trigonal HfO9Pb3TiZr (space group P3m1) was studied in PBE0, where its calculated bandgap energy equals 4.8 eV.
Within WC, matlockite ClFPb ((001)-plane biaxial strain: +1.5%) is found to have a calculated bandgap energy of 3.3 eV. In experiments on unstrained ClFPb (P4/nmm), the optical gap is 4.59 eV (single crystal, transmission edge).
cubic CaO6Sb2 (space group Fm-3m) was studied in PBE (remark: doubtful), where its second-order elastic constant C11 equals 363.1 GPa, its ν (Hill average) equals 0.231 and its speed of sound (longitudinal, polycrystalline) equals 7.553 km s⁻¹.
An ultrathin sheet of Mo2SeTe3 (+1.5% in-plane biaxial strain) was studied in optB86b-vdW, where its calculated bandgap energy equals 0.0 eV.
Within HSEsol, a sheet of VAsCl (remark: doubtful: this k-mesh is coarse for a metal) is found to have a vacuum work function of 3.8 eV.
orthorhombic N3Nb2Ti (space group Immm) (uniaxial strain ε = +2% along [001]) was studied in MACE-MPA-0 (machine-learned potential), where its strain-induced change in total energy equals 2.303 meV atom⁻¹ and its uniaxial normal stress (compression negative) equals 3.567 GPa.
Within PET-OMat-S (machine-learned potential), β-Ga2O3 (space group C2/m) (+3% uniaxial strain along [100]) is found to have a cell volume per atom of 11 Å³ per atom. Experiment gives unstrained Ga2O3 (C2/m) a volume of 10.44 Å³/atom (273 K, diffraction).
Within LDA, trigonal CGe7 (space group P3m1) (remark: doubtful) is found to have a density of states within about 0.2 eV of the Fermi energy of 0.086 states/eV per atom.
Within LDA, orthorhombic GeHfO4 (space group Cmmm) ((001) biaxial strain, ε_∥ = +2%, ε_⊥ = 0) (remark: without LO-TO splitting) is found to have a highest phonon wavenumber at q = 0 (without LO–TO splitting) of 769 cm⁻¹.
zinc blende CdSe ((001)-plane biaxial strain: +1%) was studied in bond-order (force field) (remark: without LO-TO splitting), where its highest phonon wavenumber at q = 0 (without LO–TO splitting) equals 225 cm⁻¹. As measured, unstrained CdSe (zincblende, F-43m) has a zone-centre TO phonon of 169 cm⁻¹ (300 K).
Within PBE, Ga2PSb (space group R3m) (+0.5% biaxial strain in the (0001) plane) is found to have a lattice constant a of 4.167 angstrom, a c-axis length of 20.35 angstrom, a theoretical density of 4.757 g/cm³, a mean NN distance of 2.470 angstrom, a distance from phosphorus to the closest atom in its first coordination shell of 2.381 angstrom and a maximum first-shell P–neighbour separation r_max of 2.507 angstrom.
Within MACE-MPA-0 (machine-learned potential), trigonal SSe2Sn3 (space group P-3m1) is found to have a cell volume per atom of 27 Å³ per atom.
Within PET-OMat-S (machine-learned potential), hexagonal Mo2N3W (space group P-6m2) (remark: without LO-TO splitting) is found to have a highest phonon wavenumber at q = 0 (without LO–TO splitting) of 575 cm⁻¹.
CdS (space group P63mc) was studied in r2SCAN, where its second-order elastic constant C33 equals 94.07 GPa, its second-order elastic constant C44 equals 14.70 GPa, its ν (Hill average) equals 0.371, its speed of sound (longitudinal, polycrystalline) equals 4.195 km s⁻¹, its speed of sound (shear waves, polycrystal) equals 1.897 km s⁻¹ and its Debye temperature (elastic) equals 216.7 K. When CdS (hexagonal, P63mc) is measured, the Poisson's ratio is 0.38 (polycrystal, 293 K). When CdS (hexagonal, point group 6mm, P63mc) is measured, the longitudinal speed of sound is 4500 m/s, or 4.5 km/s (single crystal, extensional mode) and the transverse speed of sound is 1800 m/s (single crystal, shear mode). When CdS (wurtzite, P63mc) is measured, the Debye temperature is 215 K (calorimetric, low-temperature limit).
tetragonal BaSe3 (space group P-42_1m) (uniaxial strain ε = +3% along [100]) was studied in PET-OMat-S (machine-learned potential), where its strain-induced change in total energy equals 1.910 meV atom⁻¹ and its uniaxial normal stress (compression negative) equals 0.677 GPa.
monoclinic InTe (space group C2/m) was studied in PBE+D3(BJ), where its avg. NN distance at the Te site (3 neighbors) equals 2.910 angstrom.
Within PBEsol, tetragonal CaO2SSn (space group P4/mmm) (remark: doubtful) is found to have a density of states within about 0.2 eV of the Fermi energy of 0.069 states/eV per atom.
Within PBE, cubic BiKNb2O6 (space group Fm-3m) is found to have a cell volume per atom of 13 Å³ per atom.
monoclinic AlAs5In4 (space group Cm) (uniaxial [010] strain of +3%, laterally clamped) was studied in PBEsol, where its strain-induced change in total energy equals 7.299 meV atom⁻¹ and its uniaxial normal stress (compression negative) equals 2.854 GPa.
Within PBE, monoclinic Al4W (space group Cm) ((010)-plane biaxial strain: -1%) is found to have a maximum first-shell W–neighbour separation r_max of 2.861 angstrom and a (010) out-of-plane strain of 0.557 %.
Within PBEsol, orthorhombic CoGeNiSi (space group Pmc2_1) (uniaxial strain ε = -3% along [001]) is found to have a lattice constant a of 3.349 angstrom, a length of lattice vector b of 5.754 angstrom, a c-axis length of 5.082 angstrom, a theoretical density of 7.406 g/cm³, a mean NN distance of 2.278 angstrom and a distance from germanium to the closest atom in its first coordination shell of 2.308 angstrom.
Within MACE-MPA-0 (machine-learned potential), tetragonal C2SnZr (space group P-4m2) is found to have a compression modulus of 101 GPa.
trigonal O2Ti (space group P3_221) ((0001)-plane biaxial strain: +2.4%) was studied in GFN1-xTB (tight binding) (remark: doubtful), where its m_h* (harmonic average over directions) equals 2.430 mₑ. In experiments on unstrained O2Ti (anatase, I41/amd), the hole mass is 0.8 m_e (298 K).
cubic AlCo2Ga (space group Fm-3m) was studied in LDA, where its density of states within about 0.2 eV of the Fermi energy equals 0.570 states/eV per atom and its average electron speed at the Fermi level equals 2.866 10⁵ m/s.